formula & space group & case & functional & remark & result & observed \\
\hline
Sc6P2As3Sb & P-1 & Si substituting for As (site 1 of 2), 1 in 9 & DFT-PBEsol & - & energy of substitution 1.92 eV & - \\
Ti3Co2Au3 & P-62m & (10-10) surface, 5.9 Å film & vdW-DF3-opt2 & - & density of electronic states g(E) within roughly 0.2 eV on either side of the Fermi level 1.136 states/eV per atom & - \\
Pb$_2$CdSeTe$_2$ & Imm2 & (010) face, 9.3 Å thick film & DFT (LDA) & - & valence band maximum below the vacuum level 4.81 eV & - \\
Sr$_3$Ga$_2$O$_6$ & I4/mmm & (101) face, 3.8 Å thick film & DFT-HSE06 & - & average nearest-neighbor distance 2.047 Å; slab thickness between the outermost nuclei 3.294 Å; smallest interatomic separation 1.841 Å & - \\
Mg$_3$Y$_3$AuCu$_2$ & P$\bar{6}$2m & - & DFT-HSE06 & doubtful: it includes the strain energy of another functional's geometry & formation energy -0.37 eV per atom & - \\
MgCd$_2$S$_2$Se & Imm2 & (100) face, 6.2 Å thick film & PBEsol+D3 & doubtful: it includes the strain energy of another functional's geometry & surface energy γ 0.71 J m⁻² & - \\
CaZn$_4$Si$_3$ & P4/mmm & - & DFT-HSE06 & - & bulk modulus B$_0$ 74 GPa & - \\
Hf$_8$Ni$_4$As$_3$P & Cm & - & OFR2 & - & density of electronic states g(E) within roughly 0.4 eV on either side of the Fermi level 0.629 states/eV per atom & - \\
Ba$_2$AlSiP & P2$_1$/m & (010) face, 13.0 Å thick film & DFT-PBEsol & - & surface energy γ 0.73 J m⁻² & - \\
Fe$_3$Ga$_2$ & R$\bar{3}$m & (10$\bar{1}$1) face, 6.7 Å thick film & DFT-r2SCAN & - & density of electronic states g(E) within roughly 0.2 eV on either side of the Fermi level 0.408 states/eV per atom; spin polarization ratio near the Fermi energy -13.42 %; largest on-site spin moment 2.991 Bohr magnetons & - \\
Mg$_2$SeTe & R3m & (11$\bar{2}$0) face, 19.7 Å thick film & TASK & - & valence band maximum below the vacuum level 6.10 eV & - \\
TiNi2Si6 & C2/m & - & TPSS & - & density of electronic states g(E) within roughly 0.4 eV on either side of the Fermi level 0.421 states/eV per atom & - \\
YSc$_2$Al & P4mm & (110) face, 11.7 Å thick film & DFT (LDA) & - & density of electronic states g(E) within roughly 0.2 eV on either side of the Fermi level 1.458 states/eV per atom & - \\
Pb$_2$Sn$_8$Se$_5$Te$_5$ & P1 & neutral Sn on the Pb site (next to 6 Se), simulation box of 40 atoms & r2SCAN+rVV10 & - & calculated HOMO-LUMO energy gap ΔE$_{HL}$ 0.153 eV & - \\
zircon-type ScVO4 & I41/amd & (110) surface, 12.0 Å film & BLYP & - & valence band maximum below the vacuum level 7.34 eV & - \\
Zr$_6$PdIn & Pm$\bar{3}$ & Pb on the In site, 1 in every 4 substituted & DFT-PBEsol & - & density of electronic states g(E) within roughly 0.4 eV on either side of the Fermi level 1.018 states/eV per atom & - \\
magnesium telluride & R$\bar{3}$m & 2D sheet, N = 2 layers & rVV10 & - & calculated lowest direct band-gap energy E$_{dir}$ 2.475 eV & bulk MgTe (F-43m): band gap 3.5 eV (quoted in the Experimental column of Table 1) \\
In$_5$GaAs$_4$Sb$_2$ & Pmm2 & neutral As vacancy (site 2 of 4), relative to the pure elements, supercell of 24 atoms & DFT-PBEsol & - & E$_{form}$ 2.29 eV & - \\
Pd$_5$Cu$_4$ & I4/mmm & (101) face, 13.4 Å thick film & DFT-r2SCAN & - & density of electronic states g(E) within roughly 0.2 eV on either side of the Fermi level 0.804 states/eV per atom & - \\
PtNi3 & I4/mmm & - & SOGGA & - & density of electronic states g(E) within roughly 0.2 eV on either side of the Fermi level 1.561 states/eV per atom; spin polarization ratio near the Fermi energy -69.78 %; largest on-site spin moment 0.730 Bohr magnetons & - \\
TaRhSi & Pnma & - & DFT (LDA) & - & density of electronic states g(E) within roughly 0.4 eV on either side of the Fermi level 0.353 states/eV per atom & - \\
tetragonal calcium wolframate & - & - & HISS & - & calculated largest gap near E$_F$ 6.707 eV; calculated HOMO-LUMO energy gap ΔE$_{HL}$ 6.707 eV & - \\
Zr$_8$Bi & I4/mmm & - & SevenNet-l3i5 (machine-learned potential) & - & volume 23.9 Å³ per atom & - \\
Ta$_2$Ni$_3$PdAu$_2$ & C222 & - & DFT-PBEsol & - & volume 14.1 Å³ per atom & - \\
AuSnBi & P3m1 & - & DFT-HSE06 & - & density of electronic states g(E) within roughly 0.4 eV on either side of the Fermi level 0.433 states/eV per atom & - \\
HfSeTe & Cm & - & PET-OMAD-S (machine-learned potential) & doubtful: it includes the strain energy of another functional's geometry & formation energy -1.07 eV per atom & - \\
ZrWMoN$_2$ & Cc & (010) face, 10.4 Å thick film & DFT-HSE06 & - & WF 3.17 eV & - \\
LaIrGa$_3$ & I4mm & (100) face, 8.6 Å thick film & DFT-r2SCAN & - & WF 3.94 eV & - \\
LaRu & P6$_3$/mmc & neutral C in an interstitial position, simulation box of 32 atoms & DFT-PBEsol & doubtful & density of electronic states g(E) within roughly 0.4 eV on either side of the Fermi level 0.661 states/eV per atom & - \\
CaAlF$_6$ & Fm$\bar{3}$m & (001) face, 4.0 Å thick film & DFT-PBEsol & - & WF 8.91 eV & - \\
Hf$_4$P$_5$ & I4/m & - & DFT-r2SCAN & - & volume 19.5 Å³ per atom & - \\
Sc5Bi4Se & I4/mmm & (110) surface, 11.7 Å film & optPBE-vdW & doubtful: it includes the strain energy of another functional's geometry & surface energy γ 0.50 J m⁻² & - \\